In the lab, La2O3 (P-3m1) at ambient pressure shows a highest zone-centre phonon of 408 cm⁻¹ (single crystal, Raman spectroscopy). DFT (PBEsol) gives hexagonal La2O3 (P-3m1) (at 3 GPa) (remark: without LO-TO splitting) a top optical phonon of 448 cm-1. Experimentally, NaMgBO3 (C2/c) has a volume of 10.02 Å³/atom (295 K, diffraction). DFT (PBEsol) gives NaMgBO<sub>3</sub> (C2/c, monoclinic) a volume of 10 Å³/atom. EAM (force field) gives L10 NiFe a shear modulus (Hill average) of 52.96 GPa, a Young's modulus (Hill average) of 140.9 GPa, an elastic constant C11 of 258.0 GPa, an elastic constant C12 of 34.42 GPa, an elastic constant C13 of 123.1 GPa and an elastic constant C33 of 171.1 GPa. GFN1-xTB (tight binding) gives NbMoS<sub>2</sub>Se<sub>2</sub> (P3m1, trigonal) ((0001) in-plane biaxial strain of -3.6%) (remark: doubtful: it relaxed to a cell whose proportions differ from the given one's by over 8%) a calculated band gap of 0.0 eV. WC gives cubic KBH4 (F-43m) a calculated smallest direct gap of 6.265 eV. Experiment gives TiAg (P4/mmm) a volume of 17.17 Å³/atom (diffraction). DFT (PBEsol) gives B11 TiAg (P4/nmm, tetragonal) a volume of 16 Å³/atom. PBE+D3 predicts that Ag3AuCu2Sn2 (Pm) (+3% biaxial strain in the (010) plane) has a calculated band gap of 0.0 eV. DFT (PBEsol) predicts that a sheet of InSbTe<sub>3</sub> has a mean distance to the nearest neighbour of 2.940 Å, a height between the outermost atoms of 7.236 Å, a lattice constant a of 4.196 Å, a lattice constant b of 7.251 Å and a mean distance from the In site to its 6 nearest neighbours of 3.001 Å. Experiment gives LiNbO3 (R-3c) at ambient pressure a volume of 10.29 Å³/atom (diffraction). PET-MAD-S 1.6+D3(BJ) (machine-learned potential) predicts that paraelectric LiNbO<sub>3</sub> (at 5 GPa) has a volume of 10 Å³/atom. rev-vdW-DF2 gives ZrSn3S3Se5 (P3m1) an energy of formation of -0.7 eV/atom. PET-OMAD-S (machine-learned potential) gives YNi4B (P6/mmm) (+3.6% biaxial strain in the (10-10) plane) a volume of 13 Å³/atom. Experimentally, unstrained Cr2S3 (β, R-3) has an ordered moment of 1.36 μB (for Cr, 4.2 K, Cr II site). r2SCAN meta-GGA predicts that Cr<sub>2</sub>S<sub>3</sub> (R-3, rhombohedral) (ε_[0001] = +2.4%, uniaxial) has a largest spin moment on one atom of 2.465 μB.